We ran HSE06 on Na3GdCl6 in R-3 and found that its calculated Eg (direct) is 6.65 eV.
We ran r²SCAN+U on Cu2FeO2(BO3) in P2_1/c, No. 14 and found that its calculated Eg (direct) is 1.72 eV.
When Ca3Sn2O7 in Cmc21 is calculated with HSE06, the calculated Eg (direct) is 4.52 eV and the ρ_calc is 5.00 g/cm³.
When AgGaSnSe4 in I-4, No. 82 is calculated with HSE06, the calculated Eg (direct) is 1.86 eV.
We ran r²SCAN+U on ZnCoFe4O8 in R3m, No. 160 and found that its calculated Eg (direct) is 1.67 eV.
In experiments on Sb2O3 (Pccn), the band gap is 3.32 eV (powder, UV-Vis diffuse reflectance). When Sb2O3 in Fd-3m is calculated with HSE06, the calculated Eg (direct) is 4.51 eV.
When CuScO2 (R-3m) is measured, the optical gap is 3.88 eV (3-layer polytype, powder, UV-vis absorption spectra). When delafossite copper scandium oxide in R-3m, No. 166 is calculated with HSE06, the calculated Eg (direct) is 3.65 eV.
In experiments on Ba2InSbO6 (tetragonal), the density is 7.33 g/cm³. When double perovskite Ba2InSbO6 is calculated with r²SCANh, the calculated Eg (direct) is 2.64 eV, the calculated band gap in the presence of spin-orbit coupling is 2.64 eV, the ρ_calc is 7.143 g/cm³ and the energy above the lowest-energy combination of other phases is -78 meV/atom.